DFT results

| compound | symmetry | case | functional | remark | result | experiment |
|---|---|---|---|---|---|---|
| Sr$_2$Cu$_2$HfSe$_5$ | C2/m | - | PBEsol | - | volume 22.4 Å³ per atom | - |
| calcium zirconium trioxide(10$\bar{1}$1) | R$\bar{3}$ | 9.2 Å thick | HSE06 | - | computed smallest direct gap 5.003 eV | - |
| Ba2TaS2Se2 | I4/mmm | (100) surface, 11.9 Å film | r²SCAN+rVV10 | - | work function 3.36 eV | - |
| Ru2Cu3Al10 | P-1 | neutral Al vacancy (site 1 of 5), 30-atom cell | r²SCAN | - | mean outward shift of the defect site's first shell of neighbours -0.036 Å; largest shift of a host atom 0.415 Å | - |
| Ti2NbRu6Al3 | P-3m1 | (10-10) surface, 3.7 Å film | r²SCAN | - | surface energy 2.86 J/m² | - |
| NaLiSeO$_4$(1 0 0) | I$\bar{4}$ | 10.5 Å thick | PBEsol | - | surface energy 0.30 J/m² | - |
| Y$_2$LuScO$_6$ | P2$_1$/c | - | SevenNet-l3i5+D3(BJ) (machine-learned potential) | - | energy of formation -3.64 eV per atom | - |
| Ag$_2$TeSe$_4$ | Pbam | vanadium dopant on a tellurium site, 1-in-4 replacement | r²SCAN | - | substitution energy -2.54 eV | - |
| Sc$_7$CoCl$_{12}$ | R$\bar{3}$ | neutral chlorine interstitial (Cl$_{i}$), 40-site supercell | GAM | - | net spin moment of the cell 1 μB; largest spin moment on one atom 0.233 μB | - |
| Zr3NbS8 | R-3m | neutral S interstitial, 24-atom cell | MS-B86bl | - | density of states within about 0.4 eV of the Fermi level 0.351 states/eV per atom | - |
| HfZrAuAg | P4mm | - | r²SCAN | - | lattice constant a 3.485 Å; lattice constant c 6.459 Å | - |
| Zn4AsP7 | P1 | - | B1WC | - | computed band gap 2.11 eV | - |
| MgHg$_2$Zn$_2$Te$_5$(1 0 0) | I$\bar{4}$m2 | 6.7 Å thick | HSE06 | - | mean distance to the nearest neighbour 2.698 Å; distance between the film's outermost nuclei 4.997 Å; shortest distance between two atoms 2.618 Å | - |
| Po$_6$Bi$_5$AsSe$_3$ | Cm | - | rev-vdW-DF2 | - | energy of formation -0.19 eV per atom | - |
| Ni$_2$ZnSn$_2$Pb$_2$ | Cm | - | r²SCAN | - | computed band gap 0.00 eV | - |
| Hf2SSe3 | Pmn21 | sheet, 3 layers | rVV10 | - | cleavage energy 0.38 J/m² | - |
| Sc$_2$NbSi$_2$(1 0 1) | P4/mbm | 13.0 Å thick | PBEsol | - | work function 3.69 eV | - |
| BaNiGe$_2$ | R$\bar{3}$m | - | HSE06 | - | density of states within about 0.2 eV of the Fermi level 0.327 states/eV per atom; mean Fermi velocity 6.566 10⁵ m/s | - |
| Nb$_2$AlCo$_5$ | C222 | - | PBEsol | - | net moment 0.20 μB per atom | - |
| perovskite YGaO3 | Pnma | - | optB86b-vdW | doubtful: it includes the strain energy of another functional's geometry | energy of formation -2.98 eV per atom | - |
| Sr2YTaO6 | P21/c | V substituting for Ta, 1 in 4 | r²SCAN | - | lattice constant a 5.785 Å; lattice constant b 5.845 Å; lattice constant c 10.02 Å; mean distance from the doped site to its 6 nearest neighbours 1.905 Å; change in volume per atom -1.555 % | - |
| Fe4Pt3Ni | P4/mmm | (110) surface, 7.5 Å film | SOGGA | doubtful: it includes the strain energy of another functional's geometry | surface energy 2.69 J/m² | - |
| MgYGe | I4/mmm | Sb substituting for Ge, 1 in 10 | r²SCAN+SOC | doubtful: it includes the strain energy of another functional's geometry | substitution energy -0.53 eV | - |
| MnRhAs(11$\bar{2}$0) | P6$_3$mc | 8.1 Å thick | MS1 | - | computed band gap 0.00 eV | - |
| titanium(II) selenide | Pnma | - | r²SCAN | - | lattice constant a 6.466 Å; lattice constant b 3.479 Å; lattice constant c 6.241 Å; density 6.001 g/cm³; mean distance to the nearest neighbour 2.535 Å; mean distance from Ti to its 8 nearest neighbours 2.720 Å | a = 6.462, b = 3.494, c = 6.222 Å (diffraction, on the paper's own axes) |
| Mg$_2$Ni$_3$As | P6$_3$/mmc | silver dopant on a magnesium site (AgMg), 1-in-12 replacement | mBEEF | doubtful: it includes the strain energy of another functional's geometry | substitution energy 1.04 eV | - |
| Hf$_6$Ga$_2$N | Fm$\bar{3}$m | - | r²SCAN | - | energy of formation -0.61 eV per atom | - |
| Ta2AlC MAX phase | P63/mmc | - | HSE06 | - | density of states within about 0.4 eV of the Fermi level 0.261 states/eV per atom | - |
| Cd$_3$ZnS$_3$Te(0 1 0) | Cm | 4.1 Å thick | EV93 | - | computed smallest direct gap 2.619 eV | - |
| TiPtCu$_4$ | F$\bar{4}$3m | hafnium dopant on a titanium site (HfTi), 1-in-4 replacement | LDA | doubtful: it includes the strain energy of another functional's geometry | substitution energy -0.91 eV | - |
| HfZrCS | P$\bar{6}$m2 | - | optB88-vdW | - | density of states within about 0.4 eV of the Fermi level 0.227 states/eV per atom | - |
| RbLiZnO$_2$(1 1 0) | C2/m | 12.7 Å thick | r²SCAN | - | computed smallest direct gap 2.120 eV | - |